## Pt6AgAu [P4/mmm], +1.5% biaxial strain in the (001) plane
r²SCAN results
computed E_g: 0.00 eV

## hcp Al [P63/mmc], +5.4% shear strain between [0001] and [11-20]
HSEsol results
computed E_g: 0.00 eV
experiment: unstrained Al (phase not stated): band gap 0 eV (a metal, no gap)

## skippenite (Bi2Se2Te)
r²SCAN results
computed E_g: 1.00 eV
experiment: Bi2Se2Te (alloy, R-3m): band gap 0.25 eV (ARPES at 10-80 K)

## A15 V3Ir [Pm-3n], +1.5% shear strain between [110] and [001]
GGA-PBEsol results
computed E_g: 0.00 eV
experiment: unstrained V3Ir (A15, Pm-3n): band gap 0 eV (a metal, no gap)

## Bi3SbTe3 [P2_1/m, No. 11], at the lattice parameters of Bi3SbSe3
ωB97X results
computed E_g: 3.89 eV

## BaLaCuS2Se [Cmcm]
HSE results
computed E_g: 2.19 eV

## MnAu5Al [P4/mmm]
LDA (VWN) results
computed E_g: 0.00 eV

## HfVSb [I4/mmm, No. 139], under biaxial strain of -0.5% in the (110) plane
r²SCAN results
computed E_g: 0.00 eV

## CdSnTe2 [P4/mmm, No. 123], at the lattice parameters of PbSnTe2
GAM results
computed E_g: 0.00 eV

## CdCrF6 [R-3], on the lattice of CdMoF6
GGA-PBEsol results
computed E_g: 0.00 eV

## Cs2CdS2 [Ibam, No. 72]
r²SCAN results
computed E_g: 2.82 eV

## NbF5 [P4/n, No. 85]
DD-PBE0 results
computed E_g: 9.32 eV

## GeP2 [Pa-3, No. 205]
N12-SX results
computed E_g: 0.00 eV

## Ge [P43212], +1% biaxial strain in the (001) plane, other dimensions held
GFN1-xTB (tight binding) results
computed E_g: 0.46 eV

## Y2SeO6 [I-42m, No. 121]
HSE results
computed E_g: 5.52 eV

## MnPd11 [Immm, No. 71], under biaxial strain of +0.8% in the (001) plane
GGA-PBEsol results
remark: not the ground state
computed E_g: 0.00 eV